First-principles data

Task: estimate the PET-OMat-S (machine-learned potential) result for A7 Sb (+3.6% biaxial strain in the (0001) plane, other dimensions held) (remark: without LO-TO splitting).
Answer: highest phonon wavenumber at q = 0 (without LO–TO splitting) 142 cm-1
In experiments on unstrained Sb (R-3m), the highest zone-centre phonon is 155.8 cm⁻¹ (single crystal, 7 K, femtosecond pump-probe reflectivity).

Q: What does PBEsol give for an isolated sheet of SnAsSe (on the lattice of GeAsSe)?
A: The EA is 3.70 eV.

Q: What does r2SCAN give for Pt4GeSi3 [Cmc2_1] (+1% biaxial strain in the (001) plane, other dimensions held)?
A: The mean nearest-neighbour distance is 2.431 Å, the shortest Pt–X distance (X in the first shell) is 2.412 Å and the longest center-to-vertex distance in the Pt coordination polyhedron is 3.078 Å.

Q: What does PBE give for MgGePBi [R3m]?
A: The volumetric mass density is 5.278 g/cm3, the mean nearest-neighbour distance is 2.613 Å, the lattice constant a is 3.602 Å, the cell length c is 28.29 Å and the average nearest-neighbor distance at the 4-coordinate Bi site is 3.220 Å.

Task: estimate the SevenNet-l3i5 (machine-learned potential) result for LuO2 [P4/nmm].
Answer: formation energy -2.76 eV/atom

Q: What does MACE-MPA-0 (machine-learned potential) give for IrCoAl4 [Cmmm] (-0.75% uniaxial strain along [100])?
A: The strain energy is 0.893 meV atom⁻¹ and the longitudinal stress in uniaxial tension (+) or compression (−) is -2.375 GPa.

Task: estimate the r2SCAN result for CsCl-type FeCo.
Answer: mean atomic volume 11.4 Å3/atom
When it is measured, the volume is 11.66 Å³/atom (diffraction).

Task: estimate the PET-OMAD-S (machine-learned potential) result for Hf3ZrO8 [Amm2] (+1.5% biaxial strain in the (010) plane).
Answer: strain energy 4.267 meV atom⁻¹ and mean biaxial stress (tension positive) 4.050 GPa

Task: estimate the PBEsol result for PbGe3Se2Te2 [C2/m].
Answer: volumetric mass density 6.851 g/cm3, mean nearest-neighbour distance 2.848 Å, lattice constant a 13.79 Å, cell parameter along the b axis 4.142 Å, cell length c 7.225 Å and β (conventional cell) 100.1 deg

Task: estimate the PBEsol result for inverse Heusler Mn2CoAl (+2.4% biaxial strain in the (001) plane, other dimensions held) (remark: doubtful).
Answer: total magnetic moment per atom 0.50 μB/atom
Measurements on unstrained Mn2CoAl (inverse Heusler, F-43m) find a saturation moment per atom of 0.5 μB.

Q: What does SCAN give for Ta5NbN6 [Cm]?
A: The density of states within about 0.4 eV of the Fermi energy is 0.105 states/eV per atom.

Task: estimate the rev-vdW-DF2 result for ZrPdSe4 [P2/m] (+2.4% uniaxial strain along [001]).
Answer: lattice constant a 5.809 Å, cell parameter along the b axis 3.760 Å, cell length c 6.264 Å, volumetric mass density 6.233 g/cm3, mean nearest-neighbour distance 2.601 Å and shortest Se–X distance (X in the first shell) 2.554 Å

Q: What does PBEsol give for VTaNbC3 [C2/m] (C2/m order with 67% unlike pairs)?
A: The density of states within about 0.4 eV of the Fermi energy is 0.392 states/eV per atom.

Q: What does PBEsol give for B1 CdSe?
A: The mean atomic volume is 22.4 Å3/atom.
Experiment gives CdSe (P63mc) a volume of 28.05 Å³/atom (diffraction).

Q: What does r2SCAN0 give for GeSi5N8 [Pm]?
A: The computed Eg (direct) is 6.917 eV.

Task: estimate the MACE-MPA-0 (machine-learned potential) result for In3Cu5O4 [Cm] (at 1.5 GPa).
Answer: mean atomic volume 16.0 Å3/atom

Task: estimate the SCAN result for a sheet of Cr2I2ClBr3 (+0.5% biaxial strain in its plane).
Answer: total magnetic moment per atom 0.75 μB/atom

Q: What does PBE give for GeSiO4 [Cmmm] (+2.4% uniaxial strain along [100], other dimensions held)?
A: The ε(0) is 14.9.

Q: What does PBE give for an isolated sheet of TlGaSe2 (remark: doubtful)?
A: The EA is 4.61 eV.

Task: estimate the WC result for rhombohedral LaFeO3 [R-3c] (spins ferromagnetic).
Answer: density of states within about 0.2 eV of the Fermi energy 0.577 states/eV per atom, DOS spin polarization near EF -53.12 % and largest atomic spin magnetic moment 2.849 μB
When LaFeO3 (orthorhombic perovskite, Pnma) is measured, the ordered moment is 4.6 μB (for Fe).

Q: What does PBE give for SnSi4C5 [R3m] (+1% biaxial strain in the (0001) plane, other dimensions held)?
A: The harmonic mean of the directional hole effective masses is 0.613 m_0, the strain energy is 3.459 meV atom⁻¹ and the mean biaxial stress (tension positive) is 4.767 GPa.

Q: What does PBE give for YTiZr2 [P3m1] (-1.5% biaxial strain in the (0001) plane)?
A: The density of states within about 0.4 eV of the Fermi energy is 1.293 states/eV per atom, the strain energy is 4.319 meV atom⁻¹ and the mean biaxial stress (tension positive) is -2.028 GPa.

Q: What does LDA give for moschelite (HgI) [I4/mmm] (+1.5% uniaxial strain along [100], other dimensions held) (remark: doubtful)?
A: The harmonic mean of the directional hole effective masses is 0.376 m_0.

Q: What does PBEsol give for GaAlAsSb [R3m] (remark: without LO-TO splitting)?
A: The highest phonon wavenumber at q = 0 (without LO–TO splitting) is 323 cm-1.

Q: What does BLYP give for face-centered cubic Ta?
A: The density of states within about 0.2 eV of the Fermi energy is 1.256 states/eV per atom and the Fermi-surface average of vF is 5.563 10⁵ m/s.

Task: estimate the GW (G₀W₀@PBE) result for tetragonal SrTiO3.
Answer: computed Eg (direct) 3.479 eV
In the lab, SrTiO3 (I4/mcm) shows a band gap of 3.26 eV (perovskite, single crystal, 3 K, optical absorption).

Task: estimate the MACE-MPA-0 (machine-learned potential) result for Ba2ZrHfO6 [Fm-3m].
Answer: compression modulus 154 GPa

Q: What does PBE0+D3(BJ) give for KInSe2 [I-42d]?
A: The computed E_gap is 2.88 eV.
In the lab, KInSe2 (C2/c) shows an optical gap of 2.71 eV (at an unstated temperature, from a Tauc plot of absorption, on a film).

Task: estimate the PET-OMat-S (machine-learned potential) result for Pt2Zn3 [P6_3/mmc] (remark: without LO-TO splitting).
Answer: highest phonon wavenumber at q = 0 (without LO–TO splitting) 184 cm-1

Q: What does PBE give for Li2O [Fm-3m] (+1% biaxial strain in the (111) plane)?
A: The mean atomic volume is 8.7 Å3/atom.
As measured, unstrained Li2O (Fm-3m) has a volume of 8.26 Å³/atom (diffraction).

Task: estimate the PBE+D3(BJ) result for LiAg2 [P6/mmm] (remark: without LO-TO splitting).
Answer: highest phonon wavenumber at q = 0 (without LO–TO splitting) 250 cm-1

Task: estimate the PBEsol result for Os2Si3 [Pbcn].
Answer: electron effective mass 0.36 m_0